Calculated properties

wurtzite ZnO (P63mc)
functional: DFT (PBE)
calculated Eg^dir: 0.714 eV
expt.: band gap = 3.4 eV

hexagonal ordered K₀.₅Li₀.₅Se (P6₃/mmc), on the lattice of KLiS2
functional: HSE06@PBE
calculated Eg^dir: 2.110 eV

cubic aluminum arsenide (Pa3̄)
functional: hybrid DFT (HSE06)
calculated Eg^dir: 0.989 eV
expt.: AlAs (F-43m): smallest direct gap = 3.13 eV (Gamma-Gamma)

rhombohedral gallium arsenide (R3̄m)
functional: HSE06@PBE
calculated Eg^dir: 1.154 eV
expt.: GaAs (zincblende, F-43m): band gap = 1.43 eV